Within DFT (PBE), Sc substituting for Lu in C15 LuFe₂ (doped with 25% scandium) is found to have a unit-cell edge length a of 7.092 Å, an average distance from the impurity site to the 16 nearest atoms of 2.963 Å and an atomic volume change ΔΩ/Ω0 of -1.907 %. Ba₂TiMnO₆ (barium titanium manganese oxide) [P4/mmm] was studied in DFT (PBEsol) (remark: not the ground state), where its average volume per atom equals 12.2 A^3/atom. Within DFT (PBE), a corundum-type vanadium trioxide(0001) slab (9.6 Å thick layer) is found to have an electronic density of states near the Fermi level (within about 0.2 eV) of 0.519 states/eV per atom, a spin polarization ratio near the Fermi energy of 79.41 % and a maximum site-projected spin moment of 1.779 μB. Within PET-OMat-S (machine-learned potential), Co₂SbAsSe₂ [P2₁] (remark: without LO-TO splitting) is found to have a highest phonon wavenumber at q = 0 (without LO–TO splitting) of 284 1/cm. A two-dimensional crystal of cadmium(II) chloride [R-3m] (3-layer) was studied in r2SCAN+D3(BJ), where its calculated bandgap equals 4.36 eV. In the lab, bulk CdCl2 (R-3m) shows a band gap of 6.4 eV (single crystal, near-normal-incidence reflectance). the Sc-V-Mn-Co compound ScVMnCo [P4mm] was studied in MACE-MPA-0 (machine-learned potential) (remark: without LO-TO splitting), where its highest phonon wavenumber at q = 0 (without LO–TO splitting) equals 241 1/cm. A neutral Sb-on-Te antisite (next to 1 Bi and 2 Sb) in a sheet of BiSbSTe2 (20-atom cell, from the pure elements) was studied in optB86b-vdW (remark: doubtful: it includes the strain energy of another functional's geometry), where its formation energy E_f equals 1.21 eV. Pb₆Te₂SSe₃ [Cm] was studied in PET-OMAD-S (machine-learned potential), where its bulk modulus B equals 38 GPa. Within DFT (r2SCAN), Ni at a substitutional site in 3C-elemental silver (1 out of 27) (remark: doubtful) is found to have an electronic density of states near the Fermi level (within about 0.4 eV) of 0.283 states/eV per atom. The (10-10) facet of Ru-Cu-Al compound RuCu₂Al₆ [P-3m1] (14.1 Å thick layer) was studied in DFT (r2SCAN), where its calculated bandgap equals 0.00 eV. Within PBE+D3(BJ), InSbSeTe2 [Cm] is found to have a unit-cell edge length a of 7.284 Å, a cell parameter along the b axis of 4.205 Å and a cell length c of 19.22 Å. Cd2HgS3 [P3m1] was studied in PET-OMat-S (machine-learned potential), where its bulk modulus B equals 52 GPa. A two-dimensional crystal of SbVS₄ [P2/m] (2-layer) was studied in rVV10 (remark: doubtful), where its electronic density of states near the Fermi level (within about 0.2 eV) equals 0.335 states/eV per atom. Within DFT (r2SCAN), a neutral N self-interstitial in ordered Zr₀.₂Ti₀.₈N [R-3m] (40 atoms/cell) is found to have an electronic density of states near the Fermi level (within about 0.4 eV) of 0.373 states/eV per atom. Within DFT (PBE), Cu substituting for Zn (6-fold site) in ordered ZnSn₀.₅Si₀.₅O₃ [R3] (1 out of 8) is found to have a ΔE_sub of 2.39 eV. the Mn-Pd compound MnPd [P4/mmm] was studied in DFT (PBEsol), where its electronic density of states near the Fermi level (within about 0.4 eV) equals 0.527 states/eV per atom and its maximum site-projected spin moment equals 3.659 μB. Measurements on MnPd (CuAuI type, P4/mmm) find an ordered moment of 4.4 μB (for Mn, 298 K, neutron diffraction).